C14 Laves phase CaLi2 (P63/mmc): calculated and measured properties

### Lattice constant c
| source | value | notes |
|---|---|---|
| lab | 10.236 Å | powder X-ray diffraction |
| lab | 10.268 Å | powder |
| lab | 10.23 Å | C14 |
| PBEsol | 10.01 Å | calculated |

### Formation energy
| source | value | notes |
|---|---|---|
| lab | -8.099 kJ/mol, or -0.02798 eV/atom | formation enthalpy, solution calorimetry in liquid Al |
| lab | -8.1 kJ/mol, or -0.028 eV per atom | formation enthalpy, by solution calorimetry |
| lab | -8.701 kJ/mol, or -0.03006 eV/atom | formation enthalpy, solution calorimetry in liquid Sn |
| r²SCAN | -0.023 eV/atom | calculated |
| vdW-DF-cx | -0.019 eV/atom | calculated |
| PBEsol | -0.02 eV/atom | calculated |
| PET-MAD-S 1.6 (machine-learned potential) | -0.017 eV/atom | calculated |

### Volume
| source | value | notes |
|---|---|---|
| lab | 28.97 Å³/atom | diffraction |
| PBE | 27.72 Å³/atom | calculated |
| PET-OMat-S (machine-learned potential) | 27.66 Å³/atom | calculated |
| r²SCAN | 28.42 Å³/atom | calculated |
| PBEsol | 27.14 Å³/atom | calculated |
| vdW-DF-cx | 27.75 Å³/atom | calculated |
| PET-MAD-S 1.6 (machine-learned potential) | 28.49 Å³/atom | calculated |